Calculated properties

DFT-PBEsol gives FeCoNi (P3m1) (+1.5% uniaxial strain along [0001]) a net magnetic moment μ of 1.6 μ_B/atom. Experiment gives unstrained Fe0.333Co0.333Ni0.333 (alloy, Fm-3m) a saturation moment per atom of 1.702 μB (5 K, SQUID magnetometry).
SCAN gives tetragonal LuFeAl2O6 (No. 123) (at 2.5 GPa) a net magnetic moment μ of 0.5 μ_B/atom.
DFT-PBE predicts that tetragonal CoAu3AgCd3 (No. 99) has a net magnetic moment μ of 0.2 μ_B/atom.
DFT-r2SCAN gives orthorhombic Li2MnAlF7 (No. 74) a net magnetic moment μ of 0.0 μ_B/atom.
DFT-PBEsol predicts that tetragonal VMnAs (No. 129) has a net magnetic moment μ of 0.7 μ_B/atom.
DFT (LDA) predicts that CuCrTiS4 (Imma) (+0.5% biaxial strain in the (100) plane) has a net magnetic moment μ of 0.4 μ_B/atom.
DFT-PBEsol predicts that monoclinic Mn5O8 (No. 12) (-1.2% uniaxial strain along [010]) has a net magnetic moment μ of 0.1 μ_B/atom.
revPBE predicts that orthorhombic Fe2CoNiB2 (No. 42) has a net magnetic moment μ of 0.8 μ_B/atom.
DFT (LDA) predicts that tetragonal Co4Al3Fe (No. 123) (+3% biaxial strain in the (100) plane, other dimensions held) has a net magnetic moment μ of 0.7 μ_B/atom.
DFT-PBE gives cubic Sc2MnS4 (No. 227) (-1.6% uniaxial strain along [001]) a net magnetic moment μ of 0.7 μ_B/atom.
DFT-r2SCAN predicts that FePd (R-3m) (spins ferromagnetic) has a net magnetic moment μ of 1.6 μ_B/atom. Measurements on Fe0.5Pd0.5 (alloy, Fm-3m) find a saturation moment per atom of 1.604 μB.
DFT-r2SCAN predicts that rhombohedral CsBa2Co2F9 (No. 160) has a net magnetic moment μ of 0.0 μ_B/atom.
DFT-PBEsol gives tetragonal CoPtMnNi (No. 99) a net magnetic moment μ of 1.2 μ_B/atom.
DFT-PBEsol predicts that monoclinic Co2CuAl3 (No. 12) (-3.6% biaxial strain in the (001) plane) has a net magnetic moment μ of 0.2 μ_B/atom.
DFT (LDA) gives monoclinic MnVAs2Br2 (No. 6) a net magnetic moment μ of 0.6 μ_B/atom.
DFT-PBEsol gives rhombohedral Fe2InO4 (No. 166) (+1.5% biaxial strain in the (0001) plane) a net magnetic moment μ of 1.3 μ_B/atom.
DFT-PBEsol gives a nanosheet of Mn2VSbSe5 a net magnetic moment μ of 1.3 μ_B/atom.
DFT-PBE gives tau-boride Nb2Ni21B6 a net magnetic moment μ of 0.0 μ_B/atom.
DFT-PBEsol predicts that trigonal FeMoPSb (No. 156) has a net magnetic moment μ of 0.3 μ_B/atom.
optB86b-vdW gives orthorhombic CoMnCTe (No. 31) a net magnetic moment μ of 0.5 μ_B/atom.
r²SCANh predicts that triclinic CuMnO2 (No. 2) has a net magnetic moment μ of 0.0 μ_B/atom.
HSE03 predicts that Ag2CoSnO4 (C2/m) (spins ferromagnetic) has a net magnetic moment μ of 0.4 μ_B/atom.
TPSS predicts that Fe5Pt3Ni2 (P4/mmm) (at 2.5 GPa) has a net magnetic moment μ of 1.7 μ_B/atom.
DFT-PBEsol predicts that orthorhombic HfVO4 (No. 65) (-1.5% biaxial strain in the (001) plane) has a net magnetic moment μ of 0.2 μ_B/atom.